DFT results

| crystal | symmetry | case | observed | method | remark | result |
|---|---|---|---|---|---|---|
| AcCuTeO6 | P312, #149 | - | - | mBEEF | - | net magnetic moment 0.22 μB/atom |
| VCrP (vanadium chromium phosphide) | P-31m, #162 | - | - | DFT (PBEsol) | - | volume 13.7 Å³/atom |
| antifluorite Mg2Si | - | +2.4% [111] uniaxial strain | - | r2SCAN meta-GGA | - | energy relative to the unstrained cell 4.273 meV/atom; uniaxial stress, positive in tension 2.649 GPa |
| intermetallic TaPb2 | P6_222, #180 | - | - | HSE06 hybrid DFT | - | density of states within about 0.2 eV of the Fermi level 0.398 states/eV per atom |
| HfTi2CrC4 (hafnium titanium chromium carbide) | C2/m, #12 | - | - | DFT (PBEsol) | - | formation energy -0.61 eV/atom |
| As4Te5 | P2_1/m, #11 | pressure: 1.5 GPa | - | mBJ | - | computed band gap 0.81 eV |
| CsBe4Sb3 | P4/mmm | on the lattice of CsBe4As3 | - | PBEsol+D3(BJ) | - | density of states within about 0.2 eV of the Fermi level 0.091 states/eV per atom |
| AgAuS | Ima2 | - | - | SCAN+rVV10 | doubtful: the cell isn't fully relaxed | computed band gap 0.22 eV |
| intermetallic CoNi3 | P4/nmm, #129 | - | - | MS0 | doubtful: it includes the strain energy of another functional's geometry | formation energy -0.04 eV/atom |
| Nb5Te4 | I4/m | +1% uniaxial strain along [001] | - | r2SCAN meta-GGA | doubtful | energy relative to the unstrained cell 0.446 meV/atom |
| Ga10N8AsP | C222, #21 | - | - | r2SCAN meta-GGA | - | volume 13.1 Å³/atom |
| Ga3AlPAs3 | P3m1 | - | - | B3PW91 | - | computed band gap 2.06 eV |
| BaCa2CuSi2O8 | P-3m1 | - | - | DFT (PBEsol) | - | volume 12.3 Å³/atom |
| intermetallic MgIrSn2 | Cmcm, #63 | - | - | DFT (PBEsol) | - | reflectance at 589 nm 54.61 %; refractive index at 589 nm 3.603; extinction coefficient at 589 nm 3.251; refractive index at 193 nm 1.125; extinction coefficient at 193 nm 2.472 |
| Sc4BAs2 | I4/mmm | - | - | optB88-vdW | - | volume 19.7 Å³/atom |
| LuSF | R-3m, #166 | shear strain of +3.38% between the [0001] and [11-20] directions | - | DFT (PBEsol) | - | lowest optical phonon at the zone centre (negative if imaginary) 42.01 cm⁻¹; mean electronic relative permittivity 5.204; long-wavelength refractive index (mean over directions) 2.281 |
| Na4Li4HfTiO8 | P-1, #2 | - | - | DFT (PBEsol) | - | formation energy -2.34 eV/atom |
| InBi3STe5 | Cm, #8 | - | - | DD-r2SCANH | - | computed band gap 1.38 eV |
| intermetallic InScPt2Ga2 | P-3m1, #164 | - | - | DFT-LDA | doubtful: it includes the strain energy of another functional's geometry | formation energy -0.74 eV/atom |
| HfZr3O8 | I-42m | - | - | TPSS | - | median energy of the optical transitions 8.248 eV |
| RbNaLiNiO2 | I-4m2, #119 | in the KNaLiNiO2 lattice | - | r2SCAN meta-GGA | - | net magnetic moment 0.17 μB/atom |
| BaCaP (barium calcium phosphide) | P4/nmm, #129 | - | - | PET-MAD-S 1.6 (machine-learned potential) | - | formation energy -1.00 eV/atom |
| intermetallic Cu2SnBi | P-3m1, #164 | P-3m1 ordering, 25% unlike pairs | - | r2SCAN meta-GGA | - | formation energy 0.08 eV/atom |
| intermetallic Ru2CuAl6 | C2/c, #15 | -1% [010] uniaxial strain | - | OFR2 | - | computed band gap 0.00 eV |
| In2O3 | C2/m | - | In2O3 (R-3c): volume = 12.61 Å³/atom (diffraction) | MACE-MPA-0 (machine-learned potential) | - | volume 12.7 Å³/atom |
| Ni2Au3CuSn6 | P-31m | +1% biaxial strain in the (0001) plane | - | MACE-MPA-0 (machine-learned potential) | - | volume 21.0 Å³/atom |
| intermetallic Sc2LiCu2 | I4/mmm, #139 | - | - | r2SCAN meta-GGA | - | formation energy -0.09 eV/atom |
| OsTlBr6 (osmium thallium bromide) | R-3m, #166 | under uniaxial strain of +1.5% in the [11-20] direction, other dimensions fixed | - | DFT (PBEsol) | - | largest spin moment on one atom 1.624 μB; energy relative to the unstrained cell 0.165 meV/atom; uniaxial stress, positive in tension 0.176 GPa |
| Pb3Mg3SSe5 | P3m1, #156 | - | - | revPBE0 | - | computed smallest direct gap 2.059 eV |
| ZrSnSe2S2 | P-4, #81 | pressure: 4.5 GPa | - | DFT-LDA | - | mean electron effective mass 0.57 m_e |
| C4H8N3O4P | P1, #1 | - | - | r2SCAN meta-GGA | - | computed smallest direct gap 3.823 eV |
| Ce3Pt4Ge2Si2 | Immm | at 4.5 GPa | - | DFT (PBEsol) | - | volume 18.4 Å³/atom |